SCAN run on tetragonal tungsten(VI) sulfide (P4/ncc, #130), two-dimensional (2D) nanosheet, layer count 2 finished: electron affinity (EA) = 4.8 eV
PBE run on orthorhombic Ge2NCl (Pmn21, #31), two-dimensional (2D) nanosheet, 1-layer-thick film finished: theoretical energy gap = 1.0 eV
PBE run on FeB-type TiSi (Pnma) finished: lattice parameter along the a axis = 6.531 Å, lattice parameter b = 3.650 Å, lattice parameter c = 5.008 Å, density = 4.226 g/cm3, average nearest-neighbor distance ⟨dNN⟩ = 2.488 Å, shortest nearest-neighbor distance = 2.407 Å; vs lab value: a = 6.55, b = 3.64, c = 4.99 Å (published cell of synthetic TiSi, on the paper's own axes), density = 4.24 g/cm³ (yeite, FeB type, single crystal, calculated from EBSD cell and empirical formula)
HSE06@PBE run on Ge2SSe3 (C2), As substituting for Se (site 1 of 2), 16.7% As finished: theoretical widest DOS gap near the Fermi level EF = 0.836 eV, theoretical energy gap between occupied and unoccupied states = 0.836 eV, M_tot per cell = 1 Bohr magnetons, highest spin magnetic moment among all atomic sites = 0.268 Bohr magnetons
PW91 run on trigonal cadmium germanium nitride(11-20) (P3m1, #156), 9.8 Å thick (remark: doubtful: the gap is so narrow that the bands may be crossed or inverted) finished: theoretical lowest direct bandgap = 0.211 eV
HSEsol run on BiSbSeTe2, two-dimensional (2D) nanosheet (remark: doubtful) finished: VBM depth below vacuum = 5.3 eV
LAK run on tetragonal BaPtSi3 (I4mm, #107) finished: DOS within ~0.4 eV of EF = 0.297 states/eV per atom
PBEsol run on purple gold (Al2Au), (111) surface, 10.4 Å thick finished: E_vac − EF = 4.3 eV
PET-OMat-S (machine-learned potential) run on Mg2CuAg3 (R-3m) finished: θD^el = 236.4 K
r²SCAN run on trigonal InGaPSb(11-20) (P3m1, #156), 6.4 Å thick (remark: doubtful: it includes the strain energy of another functional's geometry) finished: γ_surf = 0.4 J/m2
PBEsol run on cubic HfZr3N4 (Pm-3m, #221) finished: DOS within ~0.4 eV of EF = 0.317 states/eV per atom, modulus of rigidity (Hill average) = 165.0 GPa, E_VRH = 412.7 GPa, highest zone-center phonon frequency of the computed cell = 512.8 cm⁻¹, mixing energy relative to ZrN and HfN in the Fm-3m structure = 2.157 meV per atom, νH = 0.251
optB88-vdW run on filled skutterudite LaFe4P12, Ni substituting for Fe (Ni_Fe), 25% Ni substitution (remark: doubtful) finished: DOS within ~0.4 eV of EF = 0.224 states/eV per atom
PBE run on cubic WSBr(001) (F-43m, #216), 10.1 Å thick finished: average nearest-neighbor distance ⟨dNN⟩ = 2.485 Å, vertical distance between the film's topmost and bottommost nuclei = 7.860 Å, shortest nearest-neighbor distance = 2.330 Å
PET-OMat-S (machine-learned potential) run on monoclinic GeSi5N8 (Pm, #6), neutral N vacancy (V_N) (site 6 of 8), 28-atom supercell, elemental reference states finished: defect formation enthalpy ΔHf = 5.0 eV
PET-OMat-S (machine-learned potential) run on CaCoSi2O6 pyroxene finished: cell volume per atom = 12 A^3/atom; vs lab value: volume = 11.09 Å³/atom (diffraction)
PET-MAD-S 1.6 (machine-learned potential) run on Ir3Rh (I4/mmm), (100) surface, 5.7 Å film finished: γ_surf = 2.9 J/m2